Calculated properties

Within HSE06 hybrid DFT, cadmium zinc telluride (Cd₄ZnTe₅) (space group I-4) is found to have a volume of 34 Å³ per atom. In₂SeS (space group P-6m2) was studied in r2SCAN+rVV10, where its volume equals 28 Å³ per atom. Y4AlN3 (space group P63/mmc) was studied in r2SCAN meta-GGA, where its volume equals 17 Å³ per atom. Ca2Cu12Zn5 (space group R-3m) was studied in r2SCAN meta-GGA, where its volume equals 14 Å³ per atom. As measured, LiBa5Nb4O15 (R-3m) has a volume of 13.86 Å³/atom (298 K, diffraction). Within r2SCAN meta-GGA, lithium barium niobium oxide (LiBa₅Nb₄O₁₅) (space group R-3m) is found to have a volume of 14 Å³ per atom. Bi₂SbTe₃ (space group P-3m1) was studied in r2SCAN+rVV10, where its volume equals 34 Å³ per atom. Within r2SCAN meta-GGA, Ti4Rh3 (space group R-3) is found to have a volume of 15 Å³ per atom. Within HSE06 hybrid DFT, Zn₂Sn₂AsP₃ (space group C2) is found to have a volume of 23 Å³ per atom. Within r2SCAN+rVV10, Sc3AsTe3 (space group Pm-3m) is found to have a volume of 26 Å³ per atom. Within r2SCAN meta-GGA, lanthanum(III) tungstate (La₂W₃O₁₂) (space group C2/c) is found to have a volume of 15 Å³ per atom. Within r2SCANh, magnesium cadmium sulfide (MgCd₂S₃) (space group Cmc2₁) is found to have a volume of 24 Å³ per atom. Within r2SCAN meta-GGA, Sm2RhCu (space group P21/m) is found to have a volume of 22 Å³ per atom. Within r2SCAN meta-GGA, praseodymium manganese germanide (PrMn₂Ge₂) (space group I4/mmm) is found to have a volume of 19 Å³ per atom. When Li2ZnCl4 (Pnma) is measured, the volume is 20.68 Å³/atom (diffraction). olivine lithium zinc chloride was studied in r2SCAN meta-GGA, where its volume equals 20 Å³ per atom. Within vdW-DF3-opt2, La₄NCl₅ (space group C2/m) is found to have a volume of 26 Å³ per atom. Measurements on Li2ZrTeO6 (R3) find a volume of 10.70 Å³/atom (diffraction). Within PBE0, Li₂ZrTeO₆ (space group R3) is found to have a volume of 11 Å³ per atom.